Computed values

Crystal, Space group, Functional, Remark, Result, expt.
TiSe2, R-3m, r2SCAN+D4, -, magnetic moment per atom 0.00 μB per atom, -
Sc3In3SnSe7, R3, r2SCAN+rVV10, -, formation enthalpy -1.16 eV per atom, -
Li2Pt2B, P4/mbm, r²SCAN, -, energy width of the hyperbolic regime 0.48 eV; C* 13; L* 59; CIELAB red–green component 2; b* -13; smallest principal value of ħω_p 4.40 eV, -
LiTl2Bi, Fm-3m, "r2SCAN, for the best-conducting or the mean polarisation", above a zero of ε1 at 0.22 eV that is too damped to count, ħω_p of the lowest plasmon (most conductive polarisation or polarisation average) 10.89 eV, -
CsCaBr3, P63/mmc, r2SCAN+rVV10, -, "highest zone-centre vibrational wavenumber excluding the longitudinal-optical (LO) shift 291 cm^-1; frequency of the most intense Raman mode in the 120–400 cm⁻¹ range 152 cm^-1; differential Raman cross-section per unit volume of the most intense peak between 120 and 400 cm⁻¹ 79.7 10⁻⁹ per cm and steradian; total Raman dS/dΩ (non-LO modes, 120–400 cm⁻¹) 98.8 10⁻⁹ per cm and steradian; fraction of the full spectrum's integrated Raman intensity due to the strongest line from 120 to 400 cm⁻¹ 54 %", -
YCoAlSi, Cmcm, GGA-PBEsol, -, mean atomic volume 16.7 Å^3/atom, -
Ga3IrS3, Cm, r2SCAN+rVV10, -, ε(0) 14.5, -
Na4Au3, I-43d, GGA-PBEsol, -, mean atomic volume 23.4 Å^3/atom, -
InNbO4, P2/c, r²SCAN, -, ion-clamped dielectric constant 4.84; frequency of the softest optical mode at the Brillouin-zone center 119 cm^-1; highest Γ-point phonon frequency including LO–TO splitting 823 cm^-1; average polar-mode frequency ⟨ω⟩ 234 cm^-1, -
YMg2In, P4/mmm, r²SCAN, -, electron-phonon resistivity at 300 K 15.7 μΩ cm, -
CaYCdTl, F-43m, r²SCAN, -, ρ 6.84 g/cm^3; formation energy ΔE_cp relative to the most competing phases 4 meV atom⁻¹; E_coh 2.80 eV per atom; density of states at the Fermi energy 0.39 per eV per atom, -
SbF3, Pnma, HSE06+D3, -, calculated E_g 5.74 eV, SbF3 (Ama2): optical gap = 4.3 eV (UV-vis-NIR absorption edge)
YScPt, Pnma, GGA-PBE, -, formation enthalpy -0.99 eV per atom, -
CdGeO3, R-3c, r²SCAN, -, magnetic moment per atom 0.00 μB per atom, -
AgAuI2, I-42d, r2SCAN+rVV10, -, mean atomic volume 33.7 Å^3/atom, -
orthorhombic Cu2ZnGeS4, -, r2SCAN+rVV10, -, ε(0) 9.7, -
WRe3AlB4, Imm2, r²SCAN, -, ρ 14.41 g/cm^3; formation energy ΔE_cp relative to the most competing phases 175 meV atom⁻¹; E_coh 6.78 eV per atom; density of states at the Fermi energy 0.31 per eV per atom, -
Fr2NaYF6, Fm-3m, HSE, without LO-TO splitting, maximum zone-center phonon frequency (no LO-TO splitting) 450 cm^-1, -
ThP2S6, P42/m, HSE06+D3, -, calculated smallest valence-to-conduction band separation at the same k-point 3.73 eV; ρ 3.62 g/cm^3; formation energy ΔE_cp relative to the most competing phases -20 meV atom⁻¹, -
YAuSn, P63mc, r²SCAN, -, mean atomic volume 23.5 Å^3/atom, volume = 22.87 Å³/atom (diffraction)
KCu2S2, Pnnm, "r2SCAN, for the best-conducting or the mean polarisation", -, ħω_p of the lowest plasmon (most conductive polarisation or polarisation average) 2.01 eV, -
Ti2FeNi, Fm-3m, GGA-PBE, -, formation enthalpy -0.37 eV per atom, "Ti2FeNi (alloy, Pm-3m): formation enthalpy = -136.8 kJ/mol (300 K, solution calorimetry in liquid Al)"
In2TaS2, R-3m, vdW-DF-cx, -, formation enthalpy -0.71 eV per atom, -
ZnSb2, P42/ncm, r2SCAN+rVV10, -, ρ 5.48 g/cm^3; formation energy ΔE_cp relative to the most competing phases 126 meV atom⁻¹; E_coh 2.35 eV per atom; density of states at the Fermi energy 0.19 per eV per atom, -
Li2MgCd, Fm-3m, "phonons alone in r2SCAN, at 300 K", -, r2SCAN electron mean free path at room temperature 12.8 nm, -
LiVWO6, R3, HSE, -, calculated E_g 3.90 eV, -
Ti2MoAl, Fm-3m, "phonons alone in PBEsol, at 300 K", -, 300 K mean free path of conduction electrons 3.7 nm, -
Nb3Be2, P4/mbm, r²SCAN, -, formation enthalpy -0.15 eV per atom, -
AlSbO4, Cmmm, DD-RSH-CAM with spin-orbit coupling, -, "calculated bandgap difference (lowest direct − fundamental, DD-RSH-CAM) 0.00 eV", -
NaTlB2S6, P1, r2SCAN+rVV10, -, magnetic moment per atom 0.00 μB per atom, -
ScNb3Ru4, Im-3m, GGA-PBEsol, -, electron-phonon-coupling-weighted log-average phonon energy 12.5 meV; clean-limit London penetration depth 64 nm; ξ_clean 8 nm; relative spread of the superconducting gap Δ_k across the Fermi surface 38 %; electron–phonon coupling constant times mean square phonon energy 370 meV², -
LiAs3O4Cl2, P1, r2SCAN+rVV10, -, formation enthalpy -1.39 eV per atom, -